HSE06 with spin-orbit coupling predicts that AgCu2TaTe4 in P-42m has a calculated energy band gap of 1.52 eV.

DD-r2SCANH with spin-orbit coupling predicts that Li2Ba2Mg2Al2GeSiN8 in P-4, #81 has a calculated energy band gap of 4.18 eV.

HSE gives Pd4PbP8 in P-1, #2 a calculated energy band gap of 0.49 eV.

HSE predicts that Ba3Sr2(O2)4F2 in C2/m, #12 has a calculated energy band gap of 4.09 eV.

HSE predicts that Na2CaCu2Si2Se6 in C2, #5 has a calculated energy band gap of 2.98 eV.

HSE predicts that CuAl3TeS4 in C2, #5 has a calculated energy band gap of 2.48 eV.

HSE gives Li11AgF12 in Pmmm, #47 a calculated energy band gap of 5.36 eV.

r²SCAN gives Y2ScTiGe2 in Cm, #8 a calculated energy band gap of 0.00 eV.

HSE predicts that Zn2TeS in I-42d, #122 has a calculated energy band gap of 2.58 eV. In the lab, ZnS0.5Te0.5 (alloy) shows a band gap of 2.36 eV.

HSE gives Cr2Si9C9P4 in R3m, #160 a calculated energy band gap of 0.50 eV.

an optimally tuned hybrid predicts that MgAl10O16 in R3m, #160 has a calculated energy band gap of 8.44 eV.

HSE gives Li4Zn2InSbS8 in P2 a calculated energy band gap of 2.15 eV.

HSE predicts that MgSnF4 in C2, #5 has a calculated energy band gap of 4.44 eV.

r2SCAN+U gives CuGeO3 in R-3 a calculated energy band gap of 2.63 eV. As measured, CuGeO3 (R-3) has a band gap of 3.47 eV (dehydrated dioptase type, powder, 300 K, UV-VIS reflectance).

r2SCAN+D4 gives elemental antimony in Pm-3m, #221 a calculated energy band gap of 0.00 eV. Experiment gives Sb (amorphous) a band gap of 0.1 eV.

HSE06 with spin-orbit coupling gives Zn3BeTe4 in Cmcm a calculated energy band gap of 2.07 eV.

HSE predicts that PbIn2O4 in Pnma, #62 has a calculated energy band gap of 3.22 eV.

r²SCAN predicts that NiInAlBr6 in P21/m, #11 has a calculated energy band gap of 1.35 eV.

HSE gives ScTe2 in Immm, #71 a calculated energy band gap of 0.00 eV.

r2SCANh gives KNbO2 in P63/mmc, #194 a calculated energy band gap of 1.88 eV.

HSE predicts that MgAl2GeN4 in I-42m has a calculated energy band gap of 4.71 eV.

HSE gives Ni2GaO2(BO3) ludwigite a calculated energy band gap of 4.68 eV.

r²SCAN predicts that AlIr2O6 in Pbcn has a calculated energy band gap of 0.00 eV.

r²SCAN gives RbTi4GeO2Te2 in P4/mmm, #123 a calculated energy band gap of 0.00 eV.